compound  space group  system  theory  volume [Å³/atom]  measured
CdZnP₂S₆  C2  ε_biax = -1% in the (001) plane  PBE+D3(BJ)  20.1  -
Li₃Ti₈O₁₆  P4̄m2  +3% strain applied along the [001] axis  CHGNet 0.3.0 (machine-learned potential)  11.3  -
BeMg₃Hg₃S₇  R3m  -  PET-OMat-S (machine-learned potential)  23.4  -
TiTa₂NbC₄  C2/m  -1% strain applied along the [100] axis  r2SCAN  10.9  -
PtNi₃GeSi₃  Pm  -  MACE-MPA-0 (machine-learned potential)  13.3  -
Hf₃Nb₂C₅  I4/mmm  -  PET-MAD-S 1.6 (machine-learned potential)  11.9  -
Cd₃S₂Se  P3m1  -  SevenNet-l3i5 (machine-learned potential)  27.4  -
Nb₄SSe₇  P3m1  ε_biax = -2% in the (0001) plane  PBE+D3(BJ)  19.7  -
AgAu  R-3m  -  r2SCAN  17.4  -
SmVB₃C  Pbam  -  PBE  10.1  -
HfNbO₄  I4₁/amd  -  PET-OMAD-S (machine-learned potential)  10.3  -
GaAlAs₂  P3m1  P3m1 configuration, 17% heteroatomic pairs  MACE-MPA-0 (machine-learned potential)  23.6  -
Ba₃SrZr₂O₈  Amm2  -  MACE-MPA-0 (machine-learned potential)  17.2  -
CsCl-type RuSi  -  -  revPBE  12.8  -
Zr₂Ga  I4/mcm  -  PBEsol  19.7  volume 20.39 Å³/atom (diffraction)
3C-SiC  F-43m  +2% uniaxial strain along [110]  GFN1-xTB (tight binding)  11.4  unstrained SiC (F-43m): volume 10.35 Å³/atom (diffraction)
Pb2TiTaO6  Fm-3m  at 4 GPa  MACE-MPA-0 (machine-learned potential)  12.9  -
TaNbC₂  P4/mmm  -  revTPSS  11.1  -
SrAl4  I4/mmm  +1.5% uniaxial strain along [001]  PBE  22.5  -
GeSi5N8  Pm  -1.2% biaxial strain in the (100) plane  PBEsol  10.6  -
SnSiGe₂  P3m1  -  GFN1-xTB (tight binding)  25.6  -
PtCoNi6  P4/mmm  -  PBE  11.6  -
Mg3Zn3Al4N8  C2  +3% uniaxial strain along [010]  MACE-MPA-0 (machine-learned potential)  11.5  -
MgZnSe₂  R3m  -  LAK  25.2  -
TiWAs₂  Imm2  ε_biax = +0.5% in the (010) plane  PBEsol  16.2  -
Pt₅PdGe₂Si  Amm2  ε_biax = +2.4% in the (001) plane  MACE-MPA-0 (machine-learned potential)  15.6  -
TaNbN₂  P6̄  -  SevenNet-0 (machine-learned potential)  11.7  -
Pb₃Sn₂O₇  I4/mmm  external pressure of 15 GPa  SevenNet-l3i5 (machine-learned potential)  13.6  -
monoclinic Li₂SO₄  -  -0.75% strain applied along the [010] axis  MACE-MPA-0 (machine-learned potential)  12.4  unstrained Li2SO4 (P21/c): volume 11.70 Å³/atom (diffraction)
TaN  P6₃mc  -  PBE  13.0  TaN (P6/mmm): volume 11.28 Å³/atom (diffraction)
NaYS₂  R3̄m  -  PET-MAD-S 1.6 (machine-learned potential)  22.7  volume 22.49 Å³/atom (302 K, diffraction)
Ni8GeSi3  Pm  -  PBEsol  10.8  -